First-principles data

| Crystal | Space group | Case | experiment | Theory | Remark | Result |
|---|---|---|---|---|---|---|
| MnGa₄ | Im3̄m | +2% (111) biaxial strain | - | MACE-MPA-0 (machine-learned potential) | - | V/N 18 A^3/atom |
| Zr₆Al₂GaC₃ | C2/m | - | - | HSE03 | - | calculated E_gap 0.0 eV |
| Ca₂Ir₂GaSi | P4mm | - | - | DFT-PBEsol | - | E_form -0.7 eV per atom |
| MgCdSeS | Pmm2 | - | - | hybrid DFT (HSE06) | - | calculated E_gap 1.6 eV |
| TiFeCoSi | F4̄3m | - | - | DFT-PBEsol | - | V/N 11 A^3/atom |
| Pb3SiGe4 | Amm2 | - | - | LAK | - | D(E) averaged from about 0.2 eV below to about 0.2 eV above EF 0.119 states/eV per atom |
| HfZr₂WN₄ | Pmm2 | - | - | SevenNet-0 (machine-learned potential) | - | lowest ω_opt(Γ) (< 0 if imaginary) 78.34 cm^-1 |
| LuScIn₄S₈ | C2/m | -1% (010) biaxial strain | - | DFT-PBEsol | - | V/N 23 A^3/atom |
| TaPt | P4/nmm | +3% (100) biaxial strain | - | DFT (r2SCAN) | - | V/N 17 A^3/atom |
| SiH3I | Pmn21 | - | SiH3I (P21/c): volume 19.59 Å³/atom (diffraction) | HSE06+D3 | - | V/N 22 A^3/atom |
| Sc₂LaBiO₆ | Cc | - | - | DFT (r2SCAN) | - | bulk modulus 117 GPa |
| Lu₂AsBi | R3̄m | +2.4% (0001) biaxial strain | - | r2SCAN+SOC | - | D(E) averaged from about 0.2 eV below to about 0.2 eV above EF 0.140 states/eV per atom; total energy per atom referenced to zero strain 11.55 meV/atom; average in-plane stress (tensile positive) 2.898 GPa |
| V3Te | Pm-3n | - | - | MS-PBEl | - | D(E) averaged from about 0.2 eV below to about 0.2 eV above EF 0.635 states/eV per atom |
| PtAg₃ | C2/m | - | - | MACE-MPA-0 (machine-learned potential) | - | E_form 0.0 eV per atom |
| GaAl₅N₅P | P3m1 | - | - | DFT-PBEsol | - | lowest ω_opt(Γ) (< 0 if imaginary) 55.09 cm^-1 |
| SbAsP₆ | R3 | - | - | DFT (r2SCAN) | doubtful | low-frequency dielectric constant 17 |